Simulation summary

Compound; Symmetry; Case; Functional; Remark; Result; expt.
HfTiNbN₃; P3̄m1, trigonal; uniaxial strain ∥ [0001]: -3%; r2SCAN; -; "density of states within about 0.4 eV of the Fermi level 0.375 states/eV per atom; energy relative to the unstrained cell 9.268 meV/atom; uniaxial stress, positive in tension -10.06 GPa"; -
AlBN2; R3m; +2% biaxial strain in the (0001) plane, other dimensions held; r2SCAN; -; calculated band gap 3.8 eV; -
β-quartz silica; -; -; PBEsol; -; calculated band gap 5.5 eV; SiO2 (hexagonal, P3121): band gap 8.9 eV (direct)
4H-GeC; P63mc; +2% biaxial strain in the (0001) plane; LDA+SOC; -; hole mass (harmonic mean over directions) 0.397 m_e; -
ordered TiGa₀.₅Al₀.₅; Cmmm, orthorhombic; uniaxial strain ∥ [010]: +1.5%; PET-OMat-S (machine-learned potential); -; "energy relative to the unstrained cell 1.319 meV/atom; uniaxial stress, positive in tension 1.790 GPa"; -
cobalt(II) selenide; P6₃/mmc, hexagonal; pressure: 2 GPa; LAK; -; volume 15 Å³/atom; CoSe (P63/mmc) at ambient pressure: volume 15.12 Å³/atom (diffraction)
cadmium chloride; R3̄m, rhombohedral; -0.75% equibiaxial strain in (0001); r2SCAN+D3(BJ); -; strain normal to the (0001) plane 0.748 %; -
V₂RuFe; P4/mmm, tetragonal; -1.6% equibiaxial strain in (100); LAK; doubtful; net magnetic moment 0.3 μB/atom; -
ordered Zn₀.₅Cd₀.₅Al₂O₄; F4̄3m, cubic; -; MACE-MPA-0 (machine-learned potential); -; volume 10 Å³/atom; -
NiSi2; Fm-3m; -2.4% uniaxial strain along [001]; RPBE; -; "density of states within about 0.2 eV of the Fermi level 0.305 states/eV per atom; mean Fermi velocity 6.760 10⁵ m/s; energy relative to the unstrained cell 1.820 meV/atom; uniaxial stress, positive in tension -1.565 GPa"; -
Cu3PS2Se2; C2; +2.25% shear strain between [100] and [010]; PET-OMat-S (machine-learned potential); without LO-TO splitting; highest zone-center phonon frequency 413 cm-1; -
RuPtIr₂Si₈; P2/m, monoclinic; pressure: 2.5 GPa; optB88-vdW; -; density of states within about 0.4 eV of the Fermi level 0.364 states/eV per atom; -
ordered Na₀.₇₅Li₀.₂₅S; P3̄m1, trigonal; -1.2% equibiaxial strain in (0001); PBE; -; calculated band gap 1.2 eV; -
HfSi2GeO8; Cm; -; LDA; -; mean electron effective mass 0.53 m_e; -
Sr₂TiCoO₆; P4/mmm, tetragonal; -; PBEsol; -; "lattice constant a 5.374 Å; lattice constant c 3.857 Å; density 5.636 g/cm³; mean distance to the nearest neighbour 2.048 Å; shortest distance from Sr to its first shell of neighbours 2.687 Å; longest distance from Sr to its first shell of neighbours 2.708 Å"; -
NbMo₂ReS₈; P3m1, trigonal; -; LDA; doubtful; net magnetic moment 0.0 μB/atom; -
Zr4S5Te3; Pm; -; PBE+D3(BJ); -; volume 25 Å³/atom; -
ordered Ge₀.₅Si₂.₅N₄; F4̄3m, cubic; -; GFN1-xTB (tight binding); -; volume 9 Å³/atom; -
AgCuAl₆; P4/mmm, tetragonal; +1.6% equibiaxial strain in (001); WC; -; calculated band gap 0.0 eV; -
Gd₂AgGa₂Al₅; P4mm, tetragonal; -; PBE+U; -; largest spin moment on one atom 6.940 μB; -
YScAs₂; P4/mmm, tetragonal; -; PBEsol; without LO-TO splitting; highest zone-center phonon frequency 237 cm-1; -
Zn3SeTe2; Cmc21; -; HSEsol; -; calculated smallest direct gap 1.796 eV; -
spinel MgTi₂O₄; -; pressure: 2.5 GPa; PBEsol; -; volume 11 Å³/atom; -
K₂InBO₄; F4̄3m, cubic; -; PBEsol; -; calculated smallest direct gap 2.024 eV; -
Li2BiNbO6; R-3; -1% biaxial strain in the (0001) plane; HSE06@PBE; -; calculated band gap 2.7 eV; -
ordered GaTe₀.₂₅Se₀.₇₅; P3m1, trigonal; uniaxial ε_[112̄0] = +2.4%, ε⊥ = 0; PBE0@PBE; -; calculated band gap 1.6 eV; -
BaPbZr₂O₆; P4/mmm, tetragonal; uniaxial strain ∥ [110]: -1.5%; LDA; -; "energy relative to the unstrained cell 2.369 meV/atom; uniaxial stress, positive in tension -3.399 GPa"; -
RuPd₂Pt₃Si₃; Amm2, orthorhombic; -; PET-OMat-S (machine-learned potential); -; bulk modulus 194 GPa; -
SbB₃N₄; Imm2, orthorhombic; -; optB88-vdW; -; volume 13 Å³/atom; -
H2TaNbO6; C2/c; -; PBE; -; mean electron effective mass 2.44 m_e; -
SrZrSi₂; Amm2, orthorhombic; +0.5% equibiaxial strain in (001); PET-OMat-S (machine-learned potential); -; "energy relative to the unstrained cell 0.543 meV/atom; mean in-plane stress, positive in tension 0.760 GPa"; -
TmCo₄C₄; P4₂/n, tetragonal; -; PBE; -; formation energy 0.1 eV/atom; -